Computed values

Lu$_4$TaC$_4$ (space group C2/m), (11-2) slab
functional: r²SCAN
E$_{vac}$ − E$_F$: 3.30 eV

Ta$_3$O$_7$I (space group Cmcm), (010) slab
functional: r²SCAN
surface energy σ: 0.03 J/m^2

CaLaAl3O7 (space group P21)
functional: r²SCAN
magnetization M: 0.00 Bohr magnetons per atom

lithium indium selenide (LiInSe$_2$) (space group R-3m), spin-unpolarized
functional: r²SCAN+rVV10
crystal density: 5.44 g/cc
energy of cohesion: 3.40 eV/atom
experimental value: LiInSe2 (orthorhombic, Pna21): density 4.47 g/cm³

ordered Ba$_{0.25}$Sr$_{0.75}$Mg$_2$N$_2$ (space group P2/m)
functional: r²SCAN+rVV10
atomic volume: 14.6 Å^3/atom

K2PtP2 (space group Cmcm)
functional: HSE06
calculated band gap: 0.00 eV

Ba$_{24}$RhSb$_5$I$_{30}$ (space group C2/m), (201) slab
functional: r²SCAN
surface energy σ: 0.14 J/m^2

scandia (Sc$_2$O$_3$) (space group Pna2$_1$)
functional: HSE06
calculated band gap: 6.03 eV
experimental value: Sc2O3 (Ia-3): band gap 6.3 eV